Simulation summary

We ran r2SCAN+rVV10 on rhombohedral Rb2Ge2O3 (R-3m) and found that its atomic volume is 20.0 Å^3/atom.

When tetragonal Ag2BiNi2V2O8(AsO4) (I41/acd) is calculated with r2SCAN+U, the atomic volume is 12.2 Å^3/atom.

When rhombohedral Co7Pt6 (R-3m) is calculated with r2SCAN, the atomic volume is 13.1 Å^3/atom.

When YBC5 (Amm2) is calculated with r2SCAN, the atomic volume is 9.8 Å^3/atom.

When Lu3HfN4 (Pm-3m) is calculated with r2SCAN, the atomic volume is 12.7 Å^3/atom.

When LiMgGe (Pnma) (no spin) is calculated with r2SCAN, the atomic volume is 17.7 Å^3/atom.

We ran r2SCAN on tetragonal BeSiN2 (P-4m2) and found that its atomic volume is 8.3 Å^3/atom. Experiment gives BeSiN2 (Pna21) a volume of 8.36 Å³/atom (diffraction).

We ran r2SCAN on trigonal ordered Ga0.5Al0.5F3 (P312) and found that its atomic volume is 10.3 Å^3/atom.

We ran r2SCAN+U on tetragonal CoVO4 (P43) and found that its atomic volume is 9.3 Å^3/atom.

When trigonal NaBi3Ge2As6O24 (P-3) is calculated with HSE06, the atomic volume is 11.7 Å^3/atom.

When Ga2Ge3O9 (Cm) is calculated with HSE06, the atomic volume is 10.6 Å^3/atom.

We ran optB86b-vdW on orthorhombic Rb4O (Pbam) and found that its atomic volume is 50.4 Å^3/atom.

We ran HSE06 on tetragonal Sr3In2O6 (I4/mmm) and found that its atomic volume is 15.7 Å^3/atom.

We ran r2SCAN on cubic CuHg (P213) and found that its atomic volume is 16.8 Å^3/atom.

We ran r2SCAN on HfTiNb2 (F-43m) and found that its atomic volume is 19.0 Å^3/atom.

We ran r2SCAN on orthorhombic Zn2Ge5N8 (Pmn21) and found that its atomic volume is 11.7 Å^3/atom.